Calculated properties

Crystal & Symmetry & Case & measured & Method & Remark & Calculated band gap [eV] \\
\hline
WMo$_3$ & P2/m & ε$_{biax}$ = -3% in the (001) plane & - & PBEsol & - & 0.0 \\
In$_3$GaS$_4$ & Pm & - & - & HSE06@PBE & - & 1.7 \\
Ni$_3$Au$_3$Sn$_2$ & R-3m & ε$_{biax}$ = +3% in the (10-10) plane & - & r2SCAN+rVV10 & - & 0.0 \\
W$_2$Se$_3$Te & - & 2D sheet & - & PBE0@PBE & - & 2.5 \\
rock-salt InN & Fm-3m & +0.75% biaxial strain in the (001) plane & unstrained InN (P63mc): band gap = 0.7 eV (photoluminescence) & RPBE & - & 0.0 \\
zinc-blende GaN & F-43m & - & band gap = 3.23 eV (zincblende, 298 K) & LDA & - & 1.7 \\
SnSi$_5$C$_6$ & R3 & - & - & GW (G₀W₀@PBEsol) & - & 3.2 \\
In$_5$AlP$_4$As$_2$ & P3m1 & - & - & LDA & - & 0.2 \\
sphalerite zinc telluride & - & ε$_{biax}$ = -0.5% in the (001) plane & unstrained ZnTe (zincblende, F-43m): band gap = 2.28 eV (300 K) & PBE & - & 1.1 \\
Cs$_2$Sn$_2$BrCl$_5$ & I4/mmm & - & - & HSE06@PBE & - & 1.1 \\
BiInS$_2$Te & Imm2 & - & - & HSE06@PBE & - & 1.8 \\
Nb$_2$W$_5$ & C2/m & uniaxially strained by +1% along [100] & - & r2SCAN & - & 0.0 \\
zirconium diselenide (ZrSe$_2$) & - & 2D sheet & - & HSEsol & - & 1.0 \\
YbNi$_2$SiGe & I4mm & strained +2.25% in shear between [100] and [001] & - & PBE & 4f levels left out & 0.0 \\
In$_4$AlP$_3$Sb$_2$ & R3m & - & - & vdW-DF2 & doubtful: so small a gap may close between the k-points & 0.1 \\
rock-salt BaS & Fm-3m & - & band gap = 3.81 eV (an indirect gap, at an unstated temperature) & GW (G₀W₀@LDA) & - & 3.6 \\